{"compound": "SrCaMgGa₇", "space_group": "No. 115", "method": "DFT (PBEsol)", "ΔEf [eV per atom]": -0.40}
{"compound": "Cl", "space_group": "No. 12", "method": "rev-vdW-DF2", "calculated smallest direct gap [eV]": 1.774}
{"compound": "K₂TaSBr₅", "space_group": "No. 107", "method": "hybrid DFT (HSE06)", "remark": "doubtful", "directionally averaged hole effective mass (harmonic mean) [mₑ]": 1.277}
{"compound": "HP1-SiS₂", "system": "sheared by +3.6% between the [010] and [100] axes", "method": "G0W0+BSE", "lowest direct exciton binding energy [eV]": 0.689, "index of refraction at 589 nm (excitons included)": 2.207}
{"compound": "NaLiZnTe₂", "space_group": "No. 156", "system": "biaxially strained by +3% in the (0001) plane", "method": "ωB97X", "calculated energy gap [eV]": 5.60}
{"compound": "ZrTaAg₈", "space_group": "No. 65", "method": "MACE-MPA-0 (machine-learned potential)", "volume per atom [Å³ per atom]": 18.3}
{"compound": "Si₃CSe₈", "space_group": "No. 5", "method": "vdW-DF2", "electron effective mass [mₑ]": 1.03}
{"compound": "C15 ZrCo₂", "method": "hybrid DFT (HSE06)", "remark": "doubtful: it includes the strain energy of another functional's geometry", "ΔEf [eV per atom]": 0.23, "experimental value": "formation enthalpy = -107 kJ/mol (298 K, direct synthesis calorimetry)"}
{"compound": "BaLiP", "space_group": "No. 194", "method": "hybrid DFT (HSE06)", "calculated smallest direct gap [eV]": 1.690}
{"compound": "IrSn", "space_group": "Pm-3m", "method": "OFR2", "ΔEf [eV per atom]": 0.11}
{"compound": "C20H16Br2", "space_group": "P-1", "system": "-0.75% biaxial strain in the (001) plane", "method": "rVV10", "elastic strain energy [meV/atom]": 0.085, "average in-plane stress (tensile positive) [GPa]": -0.188}
{"compound": "Li₃CrH₆", "space_group": "No. 12", "method": "PET-OMat-S (machine-learned potential)", "bulk elastic modulus [GPa]": 43}